DFT results

rhombohedral Na2Ba2O3 (R-3m, #166) by r²SCAN+rVV10 -> formation energy -2.21 eV/atom
tetragonal Ti3Nb2O10 (P42/mnm, #136) by r²SCAN+U -> density 4.84 g/cm³, energy above competing phases 1 meV/atom
rhombohedral Ba3Bi2O8 (R-3m, #166) by PBEsol -> calculated least direct gap 1.31 eV
trigonal Y8Ga15Sb (P3m1, #156) by r²SCAN -> density 6.14 g/cm³, cohesive energy 4.01 eV/atom, states at Fermi level 0.331 per eV per atom
rhombohedral LiOCN (R3m, #160) by GW (G0W0@r²SCAN) -> calculated band gap 8.36 eV
orthorhombic AgCuSe (Cmcm, #63) by r²SCAN -> net magnetic moment 0.00 μB/atom
triclinic Ni3Si4O12 (P-1, #2) by r²SCAN+U -> shear modulus 29 GPa, Young's modulus 70 GPa
rhombohedral Ba4Zn4Ge19 (R3, #146) by r²SCAN -> shear modulus 40 GPa, Young's modulus 99 GPa; vs experiment: Ba4Zn4Ge19 (Pm-3n): Young's modulus = 100 GPa (298 K, resonant ultrasound spectroscopy)
cubic Ni2GaGe3 (Pn-3m, #224) by r²SCAN -> shear modulus 43 GPa, Young's modulus 116 GPa
orthorhombic NbNi6IrPt3ZnAl8 (Imm2, #44) by PBEsol -> net magnetic moment 0.00 μB/atom
TaNb (Cmmm), (100) surface by r²SCAN -> surface energy 2.54 J/m2
orthorhombic Sr7Ge2S6(113) (Fmm2, #42) by r²SCAN -> surface energy 0.51 J/m2
orthorhombic Cs2MoS4 (Pnma, #62) by r²SCAN+rVV10 -> formation energy -1.19 eV/atom
monoclinic CaC2-II by PBE0 -> volume 16.1 Å³/atom; vs experiment: CaC2 (P-1): volume = 16.32 Å³/atom (diffraction)
tetragonal Ba3AuO4 (I4/mmm, #139) by r²SCAN+rVV10 -> formation energy -2.28 eV/atom
hexagonal BaHf12P15 (P-62m, #189) by r²SCAN -> volume 21.5 Å³/atom